{"formula": "Ni₃Cu₃Sn₂", "sg": "Pm, monoclinic", "case": "at a pressure of 2.5 GPa", "xc": "MACE-MPA-0 (machine-learned potential)", "average volume per atom [A^3/atom]": 13.3}
{"formula": "L12 Pt₃Fe", "sg": "Pm3̄m, cubic", "xc": "r2SCAN", "remark": "not the ground state", "average volume per atom [A^3/atom]": 14.7, "expt.": "volume 14.42 Å³/atom (diffraction)"}
{"formula": "Mn3AlC", "sg": "Pm-3m", "xc": "SevenNet-l3i5 (machine-learned potential)", "average volume per atom [A^3/atom]": 11.0}
{"formula": "Ga5ScN6", "sg": "Cm", "xc": "PET-MAD-S 1.6 (machine-learned potential)", "average volume per atom [A^3/atom]": 11.9}
{"formula": "RuCoSnAl", "sg": "P4mm", "case": "-2% biaxial strain in the (001) plane", "xc": "PBEsol", "average volume per atom [A^3/atom]": 13.6}
{"formula": "Mo₃P", "sg": "I4̄2m, tetragonal", "case": "-1.2% equibiaxial strain in (001)", "xc": "PET-OMat-S (machine-learned potential)", "average volume per atom [A^3/atom]": 14.4, "expt.": "unstrained Mo3P (I-42m): volume 14.46 Å³/atom (173 K, diffraction)"}
{"formula": "KScHf2O6", "sg": "Amm2", "case": "at 7.5 GPa", "xc": "PET-MAD-S 1.6 (machine-learned potential)", "average volume per atom [A^3/atom]": 13.1}
{"formula": "ScGa₃Al₂P₆", "sg": "P3m1, trigonal", "xc": "PBE", "average volume per atom [A^3/atom]": 21.8}
{"formula": "YPdAlO₄", "sg": "I4mm, tetragonal", "xc": "MACE-MPA-0 (machine-learned potential)", "average volume per atom [A^3/atom]": 14.2}
{"formula": "Sr2ScNbO6", "sg": "Pmm2", "xc": "PBEsol", "average volume per atom [A^3/atom]": 13.2}
{"formula": "ilmenite-type ZnSiO₃", "xc": "PBE", "average volume per atom [A^3/atom]": 9.3, "expt.": "ZnSiO3 (C2/c): volume 11.05 Å³/atom (diffraction)"}
{"formula": "bixbyite La₂O₃", "xc": "PBEsol", "average volume per atom [A^3/atom]": 18.0, "expt.": "volume 18.62 Å³/atom (diffraction)"}
{"formula": "thortveitite-type In2Ge2O7", "sg": "C2/m", "case": "at 3 GPa", "xc": "r2SCAN", "average volume per atom [A^3/atom]": 12.8, "expt.": "In2Ge2O7 (C2/m) at ambient pressure: volume 12.73 Å³/atom (300 K, diffraction)"}
{"formula": "Sn₂S₃Se", "sg": "Ima2, orthorhombic", "case": "+2% equibiaxial strain in (001)", "xc": "SevenNet-0 (machine-learned potential)", "average volume per atom [A^3/atom]": 26.1}
{"formula": "Mg₂ZrSiP₄", "sg": "I4̄, tetragonal", "case": "at a pressure of 10 GPa", "xc": "PBEsol", "average volume per atom [A^3/atom]": 15.5}
{"formula": "NbMoS3Se", "sg": "P3m1", "case": "+2.4% biaxial strain in the (0001) plane", "xc": "PBE+D3(BJ)", "average volume per atom [A^3/atom]": 19.3}
{"formula": "InAlNSb", "sg": "R3m, rhombohedral", "xc": "LDA", "average volume per atom [A^3/atom]": 21.1}
{"formula": "Hf₃Co₄Ni₂Si₆", "sg": "F222, orthorhombic", "case": "+1% equibiaxial strain in (001)", "xc": "SevenNet-0 (machine-learned potential)", "average volume per atom [A^3/atom]": 13.6}
{"formula": "MnP-type PdSi", "sg": "Pnma", "xc": "PET-OMat-S (machine-learned potential)", "average volume per atom [A^3/atom]": 15.1, "expt.": "volume 14.65 Å³/atom (diffraction)"}
{"formula": "Ti₂WGe₆", "sg": "C222, orthorhombic", "case": "-3% equibiaxial strain in (001)", "xc": "MACE-MPA-0 (machine-learned potential)", "average volume per atom [A^3/atom]": 15.1}
{"formula": "Bi₅Sb₃Te₁₂", "sg": "Pm, monoclinic", "xc": "r2SCAN", "average volume per atom [A^3/atom]": 36.5}
{"formula": "YBa2Cu3O7", "sg": "Pmmm", "case": "+1% uniaxial strain along [100]", "xc": "PET-MAD-S 1.6 (machine-learned potential)", "average volume per atom [A^3/atom]": 13.3, "expt.": "unstrained YBa2Cu3O7 (Pmmm): volume 13.28 Å³/atom (diffraction)"}
{"formula": "SnZrNb₂S₈", "sg": "P3m1, trigonal", "case": "+0.8% equibiaxial strain in (0001)", "xc": "PBE+D3(BJ)", "average volume per atom [A^3/atom]": 20.5}
{"formula": "Zr₃CN₂", "sg": "C2/m, monoclinic", "case": "C2/m configuration, 56% heteroatomic pairs", "xc": "r2SCAN", "average volume per atom [A^3/atom]": 12.4}